Simulation summary

With r2SCAN+DMFT at 600 K with a fixed double counting, we obtain for FePdAu2 (P4/mmm) (double counting: fixed, bands: r2scan, kelvin: 600) a smaller of the magnetic-ion shares of the valence and conduction band edge states in DMFT, taken as 0 when no gap exists or a wide band sets it of 0.00 % and a DMFT lasting moment m averaged over the Fe sites of 2.84 μ_B. With r²SCAN, we obtain for the Fe$_{4}$Mn$_{3}$CrTi$_{3}$Zr (1 0 $\bar{1}$) surface (Pm) a surface formation energy of 2.50 J m-2. With r²SCAN, we obtain for La2NbO5 (P4/m) a mean atomic volume of 15.6 A^3/atom. With r2SCAN+rVV10, we obtain for SmBiMoO5 (P-1) a mean atomic volume of 14.9 A^3/atom. With r2SCAN+U, we obtain for Mn2SiO5 (I41/a) a theoretical density of 4.07 g/cm^3. With r2SCAN+rVV10, we obtain for RhGa$_{2}$CuS$_{5}$ (Cmcm) a formation energy of -0.54 eV/atom. Calculations on SnAg$_{2}$Sc (Fm$\bar{3}$m) with r²SCAN yield a theoretical density of 8.11 g/cm^3, an energy above the convex hull of competing phases of 117 meV atom⁻¹, an E$_{coh}$ per atom of 3.51 eV/atom and a DOS at the Fermi level of 0.33 per eV per atom. Calculations on CeICl (P63mc) with r2SCAN+U yield a largest altermagnetic splitting between spin-up and spin-down bands of 0.00 eV, an avg. altermagnetic splitting ΔE$_{avg}$ of 0.000 eV and an energy gain of the most stable altermagnetic configuration over the lowest non-altermagnetic one of 0.2 meV per magnetic atom. With r²SCAN, we obtain for Ga$_{3}$Pd$_{4}$Y (R3) a net magnetization of 0.00 μB per atom. With r2SCAN+U, we obtain for MnCoBO$_{5}$ (P$\bar{1}$) (remark: the magnetic order is undecided) a net magnetization of 0.00 μB per atom. Calculations on HfCoS$_{3}$ (R$\bar{3}$) with r2SCAN+rVV10 yield a formation energy of -1.18 eV/atom. Experiment gives Co0.75Mn0.25 (alloy, Fm-3m) a saturation moment per atom of 0.5 μB (magnetisation). With GGA-PBEsol, we obtain for Co$_{3}$Mn (Pm$\bar{3}$m) a net magnetization of 0.36 μB per atom. Calculations on CrY (Pbcm) with r²SCAN (remark: the magnetic order is undecided) yield a net magnetization of 0.32 μB per atom. With r2SCAN+rVV10, we obtain for Zn$_{3}$O$_{2}$S (P3) a formation energy of -1.37 eV/atom. With HSE06 with spin-orbit coupling, we obtain for Cu3NbO4 (I-42m) a calculated band-gap energy of 1.34 eV. Calculations on the (10-14) surface of NaCrSe2 (R-3m) with r²SCAN yield an ionization potential of 4.84 eV.